Hf3As (C2/c): theory against experiment

Volume: calculated: r2SCAN meta-GGA 19.93 Å³/atom | experiment: 19.83 Å³/atom (diffraction)